First-principles data

O3-NaTiS2 (R-3m) by DFT (PBEsol) → volume 17.5 Å3/atom; vs observed: volume 17.87 Å³/atom (diffraction)
Zr2Ni4GaSb (C2/m) by DFT (PBEsol) → average DOS within approximately ±0.4 eV of the Fermi level 0.560 states/eV per atom
hexagonal MnCoGe, aluminum replacing germanium (Al_Ge), 1 in 12 by PBEsol+DMFT → largest long-lived d-shell local moment in the paramagnetic state 3.162 Bohr magnetons, largest equal-time local magnetic moment of any d shell 3.397 Bohr magnetons
Re2SSeTe2 (P-1, #2) by r2SCAN meta-GGA → orientationally averaged effective hole mass (harmonic average) 0.581 m_0
(100)-oriented CaNiCN surface (P4/nmm, #129), 10.3 Å film by r2SCAN meta-GGA → mean NN distance 1.761 Å, film thickness t from the outermost nuclear positions 8.704 Å, shortest interatomic distance d_min 1.250 Å
ilmenite-type CaSnO3, copper replacing calcium (Cu_Ca), 1 in 8 by WC → total magnetization of the cell 1 Bohr magnetons, largest local spin magnetic moment μ_spin 0.570 Bohr magnetons
BiSbSe2Te (R3m), sheet, 1 layer by r²SCAN+D4 (remark: doubtful: it includes the strain energy of another functional's geometry) → E_form -0.22 eV per atom
Hf2RhZn, film, in (110) orientation,, about 9 Å thick by HSE06 hybrid DFT → work function φ 4.25 eV
Co3Si (P6_3/mmc, #194), molybdenum replacing silicon (Mo_Si), 1 in 6 by r2SCAN meta-GGA → relative variation of the volume per atom 1.947 %
Ba2WInO6 (Fm-3m, #225), neutral tungsten self-interstitial (W_i), 30-atom cell, from the pure elements by r²SCAN+D3(BJ)-ATM (remark: doubtful: it includes the strain energy of another functional's geometry) → E_form 8.41 eV
LiNbO3-type ZnTiO3, tin replacing titanium (Sn_Ti), 1 in 8 by HSE06 hybrid DFT → energy of substitution 4.77 eV
(101)-oriented Zr5Te4 surface (I4/m, #87), 7.2 Å film by PET-OMat-S (machine-learned potential) → surface energy 1.07 J m⁻²
Fe3Al2Ge (P6_3/mmc, #194) by HSE06 hybrid DFT → net magnetization 1.11 Bohr magnetons per atom
(100)-oriented V5Cr surface (Cmmm, #65), 6.2 Å film by DFT-LDA (remark: doubtful: it includes the strain energy of another functional's geometry) → surface energy 3.12 J m⁻²
Nb2CrFe3 (R-3m), Mo substituting for Cr, 1 in 4 by r2SCAN meta-GGA → average DOS within approximately ±0.4 eV of the Fermi level 1.250 states/eV per atom
BaAg2GaGe (P4/nmm, #129) by DFT (PBEsol) (remark: without LO-TO splitting) → highest-frequency Γ mode without LO–TO splitting 168 cm^-1
BaPtAs2O8 (C2/m, #12), bismuth replacing arsenic (Bi_As), 1 in 6 by HSE06 hybrid DFT → computed widest DOS gap near the Fermi level EF 2.644 eV, computed E_gap (HOMO-LUMO) 2.644 eV
(001)-oriented NaMoF6 surface (Fm-3m, #225), 4.2 Å film by SCAN+rVV10 (remark: doubtful: it includes the strain energy of another functional's geometry) → surface energy 0.09 J m⁻²
Sr3Mg2Cd2La (I4mm, #107) by OFR2 → computed energy band gap 0.00 eV
Sc6In2N (Fm-3m), (111) surface, 10.3 Å film by HISS (remark: doubtful: it includes the strain energy of another functional's geometry) → surface energy 1.19 J m⁻²
V2AgGa (P21/m) by r2SCAN meta-GGA → average distance from Ag to its 14 nearest neighbors 2.944 Å
Cd2Hg2ZnS5 (I-4m2) by PBEsol0 → computed widest DOS gap near the Fermi level EF 2.123 eV, computed E_gap (HOMO-LUMO) 2.123 eV
Nb3Si2 (P4/mbm, #127), cadmium replacing niobium (Cd_Nb) (4-fold site), 1 in 18 by TPSS → average DOS within approximately ±0.4 eV of the Fermi level 0.506 states/eV per atom
SrCoRuGe2 (I-4m2, #119), neutral germanium vacancy (V_Ge), 25-atom cell, from the pure elements by r²SCAN+rVV10 → E_form 3.23 eV